Benchmark for Ti2S (Pnnm)

Resistivity at 300 K: experiment: 300 μΩ cm (293 K) | calculated: DFT (PBEsol) 84 μΩ cm
Band gap: experiment: 0 eV (metallic, no gap) | calculated: DFT (PBEsol) 0.00 eV; r2SCAN meta-GGA 0.00 eV; HSE06 hybrid DFT 0.00 eV
Density: experiment: 4.8 g/cm³; 4.6 g/cm³ | calculated: r2SCAN meta-GGA 4.84 g/cm³; DFT (PBEsol) 4.99 g/cm³
Volume: experiment: 14.72 Å³/atom (diffraction) | calculated: r2SCAN meta-GGA 14.6 Å³/atom; DFT (PBEsol) 14.17 Å³/atom